Computed values

At the PET-OMat-S (machine-learned potential) level, the titanium yttrium nitride Ti2YN (P63/mmc) shows an elastic constant C44 of 19.79 GPa, a Poisson's ratio (Hill average) of 0.330, a longitudinal speed of sound in a polycrystal of 5.088 km/s, a transverse speed of sound in a polycrystal of 2.562 km/s and an elastic Debye temperature of 334.5 K.

Experiment gives LaRu2P2 (I4/mmm) a resistivity of 110 μΩ cm (in the basal plane, 300 K, as recorded in the Material Properties Open Database). At the GGA-PBEsol level, the lanthanum ruthenium phosphide LaRu2P2 (I4/mmm) shows a resistivity at 300 K of 36.3 μΩ cm.

According to SevenNet-0+D3(BJ) (machine-learned potential), c-BN ((001)-plane biaxial strain: -4.5%) has an energy relative to the unstrained cell of 49.54 meV/atom and a mean in-plane stress, positive in tension of -32.35 GPa.

Experiment gives unstrained GaSb (zincblende, F-43m) a band gap of 0.81 eV (4 K). According to PW91, the gallium antimonide GaSb (+2% [001] uniaxial strain) has a theoretical band gap of 0.00 eV.